Simulation summary

Hf2CoIn (P4/mmm), spins alternating (001) planes; HISS; calculated band gap 0.00 eV
CaAl2S4 (calcium thioaluminate) (I422), under uniaxial strain of +0.8% in the [100] direction; GW (G0W0@r2SCAN); calculated band gap 5.45 eV [measured: CaAl2S4 (Fddd): optical gap 4.83 eV (at 13 K, by optical absorption, on a single crystal)]
FeCo9Zn2 (P4/mmm); PBEsol+DMFT; calculated band gap 0.00 eV
Mg2Sn2P3As (C2); SCAN0; calculated band gap 2.82 eV
Zn8S5Se2Te (P3m1), (0001) plane strained biaxially by +0.75%; DFT-HSE06; calculated band gap 1.22 eV
Ag2O3 (silver(III) oxide) (Fdd2), (100) plane strained biaxially by -2%; DFT-HSE06; calculated band gap 1.72 eV
MoWO6 (P4mm); HSE06@PBE; calculated band gap 1.80 eV
K2PbHfSe4 (P2/m); r2SCANh; calculated band gap 1.28 eV
Ti15Al6Bi2As (Fmmm); r2SCAN+D3(BJ)+SOC; calculated band gap 0.00 eV
Bi4Te4SeS (P2/m); GLLB-SC; calculated band gap 0.72 eV
Ca10N4SeS3 (P1); HSE12s+SOC; calculated band gap 2.35 eV
TiNbN2 (P4/mmm), (001) plane strained biaxially by -1.6%; DFT-HSE06; calculated band gap 0.00 eV